Simulation summary

MACE-MPA-0 (machine-learned potential) predicts that TaW2CN2 in Amm2 (remark: without LO-TO splitting) has a highest Γ-point phonon frequency of 536 cm^-1.

DFT (LDA) gives the 3R-AgAlO2(11-20) surface (7.2 Å film) (remark: doubtful: it includes the strain energy of another functional's geometry) an E_surf of 1.6 J/m².

DFT-PBEsol predicts that SrPd2AsP in I4mm has a density of states within about 0.4 eV of the Fermi energy of 0.422 states/eV per atom.

r2SCAN+rVV10 gives an ultrathin sheet of BiSbTe3 in R3m (3 layers) a calculated VBM–CBM gap of 0.5 eV.

DFT-PBEsol predicts that a vanadium substitutional on Ti in TiSnO4 in Cmmm (1 in 4) has a substitution energy E_sub of 2.4 eV.

WC gives the TiO2(001) surface in Pnma (13.5 Å film) a valence band maximum below the vacuum level of 6.4 eV. Experiment gives TiO2 (P42/mnm) an ionisation energy of 7.57 eV (single crystal, (001) face, UPS work function plus XPS valence-band edge).

DFT-HSE06 gives a Ga substitutional on Zn in half-Heusler LiZnP (6.25% Ga) a calculated largest Eg near the Fermi energy of 1.780 eV and a calculated ε(lowest unoccupied) − ε(highest occupied) of 0.000 eV. Experiment gives undoped LiZnP (F-43m) a band gap of 2.04 eV (direct).

DFT-r2SCAN predicts that FeNiB2 in Pmn2_1 has a density of states within about 0.4 eV of the Fermi energy of 0.375 states/eV per atom.

AM05 gives TaNbC2 in P4/mmm a density of states within about 0.4 eV of the Fermi energy of 0.333 states/eV per atom and a formation energy referenced to the Fm-3m phases of TaC and NbC of -2.110 meV/atom.

optB88-vdW predicts that a Ge substitutional on Al (site 4 of 4) in Al4P3Sb in R3m (1 in 16) has a density of states within about 0.4 eV of the Fermi energy of 0.105 states/eV per atom.

PET-MAD-S 1.6 (machine-learned potential) predicts that the (110) surface of NaTlGeF6 in F-43m (11.7 Å film) has an E_surf of 0.3 J/m².

DFT-PBEsol gives a film, in (100) orientation, of RuNi (about 8 Å thick ({111} on the underlying cubic axes), with Rh for the outermost Ni) a density of states within about 0.2 eV of the Fermi energy of 1.429 states/eV per atom.

DFT-r2SCAN predicts that Hf3Co2Si3 in Cmcm has a V/N of 15 Å³ per atom.

DFT-PBE predicts that the Nb2AsP(010) surface in Imm2 (6.8 Å film) has a density of states within about 0.2 eV of the Fermi energy of 0.568 states/eV per atom.

DFT-PBE gives a (001) film of Pd (about 10 Å thick, with Cu for the outermost Pd) a density of states within about 0.2 eV of the Fermi energy of 1.201 states/eV per atom.

PET-OMAD-S (machine-learned potential) predicts that an As substitutional on Si in Ti3C2Si MAX phase (1 in 8) has a substitution energy E_sub of -0.4 eV.

DFT-PBE predicts that a (110) film of Mo (about 9 Å thick, with Ta for the outermost Mo) has an electron work function of 4.8 eV.

DFT-PBE gives the AlN(10-10) surface (8.1 Å film) a calculated Eg^dir of 2.598 eV. Experimentally, bulk AlN (P63mc) has a band gap of 6.0 eV (direct).

DFT (LDA) predicts that an ultrathin sheet of Sn2S3Se in Pm (1 layer) has a hole effective mass mh* harmonically averaged over directions of 0.446 m₀.

optB88-vdW predicts that Ge5SSe2Te2 in Cm has an electron effective mass of 0.14 m₀.

PBE+D3(BJ) gives an ultrathin sheet of Bi2Sb2SeTe5 in C2/m (1 layer) an E_f of -0.1 eV atom⁻¹.

DFT-PBEsol gives the wurtzite CdSe(11-20) surface in P6_3mc (4.3 Å film) an E_surf of 0.3 J/m².

DFT-PBE gives rhombohedral GaLaO3 in R-3c a calculated VBM–CBM gap of 3.3 eV. Experiment gives GaLaO3 (Pnma) a band gap of 4.4 eV.

DFT (LDA) gives the Ti2WGe6(001) surface in C222 (20.1 Å film) a density of states within about 0.2 eV of the Fermi energy of 0.529 states/eV per atom.